crystal	symmetry	system	measured	method	remark	mean atomic volume [A^3/atom]
Zn6Ag2B	No. 225	-	-	DFT-PBEsol	-	14.2
ZrTi3S8	R-3m	at 1.5 GPa	-	r²SCAN+rVV10	-	19.8
MgCd3SeTe3	No. 25	-	-	DFT (LDA)	-	30.8
MgO2	No. 63	-	-	DFT-PBEsol	-	10.2
Ta4WRu3	No. 139	-	-	SCAN	-	15.7
Rh3Sn	No. 194	-	-	PET-OMat-S (machine-learned potential)	-	15.6
rocksalt NaBr	-	-	volume 26.65 Å³/atom (305 K, diffraction)	DFT-PBEsol	-	26.1
La2Pd2PBiO2	No. 99	-	-	DFT-HSE06	-	19.6
Y2AlSi2	No. 71	-	volume 20.17 Å³/atom (diffraction)	DFT (LDA)	-	19.3
Ag2HgSnS4	No. 121	uniaxial strain ∥ [001]: +1%	-	DFT-PBEsol	-	23.9
Sc2GeSb2Te7	No. 164	+2% equibiaxial strain in (0001)	-	rVV10	-	32.7
C	Fd-3m	-1% uniaxial strain along [110]	unstrained C (Fd-3m): volume 5.67 Å³/atom (323 K, diffraction)	DFT-PBEsol	-	5.5
Pt5SnP	No. 123	-	-	DFT-r2SCAN	-	15.9
MgLaAgSi2	No. 22	-	-	SevenNet-0 (machine-learned potential)	-	20.4
MgBeGe2P4	No. 82	-	-	DFT-PBEsol	-	19.5
tetragonal BiOBr	P4/nmm	-	volume 20.64 Å³/atom (diffraction)	DFT-HSE06	doubtful: it relaxed to a cell whose proportions differ from the given one's by over 8%	23.2
TiSi3C4	No. 38	uniaxial strain ∥ [010]: +1.5%	-	PET-OMAD-S (machine-learned potential)	-	11.1
Ba4PI4Br	No. 12	+0.8% equibiaxial strain in (100)	-	DFT-r2SCAN	-	47.2
CaO	-	+0.8% equibiaxial strain in (111)	unstrained CaO (Fm-3m): volume 13.92 Å³/atom (300 K, diffraction)	r²SCAN+D3(BJ)-ATM	-	13.8
Au3VSe4	No. 215	-	-	DFT (LDA)	-	25.6
Zr2InAl	No. 123	-	-	DFT-PBEsol	-	20.0
CsCuSe	No. 63	uniaxial strain ∥ [100]: +2.4%	-	r²SCAN+D4	-	36.5
Li2Ga2STe3	No. 5	-	-	DFT-r2SCAN	-	27.2
Ta3AlB8	P6/mmm	-	-	DFT-r2SCAN	-	9.0
Cs2N3I	No. 127	-	-	rMS-RPBEl	-	36.0
AgCuAl2Te4	I-4	-	-	PET-MAD-S 1.6 (machine-learned potential)	-	29.0
Au4SnSiBi4	No. 6	-	-	DFT-PBEsol	-	25.1
NiGaO3	No. 194	-	-	DFT-r2SCAN	-	9.9
stannite Cu2ZnSiTe4	-	+2.4% equibiaxial strain in (100)	-	DFT (LDA)	-	26.4
Ca3IrAl3Si2	No. 189	-	-	DFT-PBEsol	-	19.4
InAl3PSb3	R3m	-	-	CAM-B3LYP+SOC	-	28.1
W4Se3S3Te2	P1	-	-	HSE06+D3(BJ)	-	19.2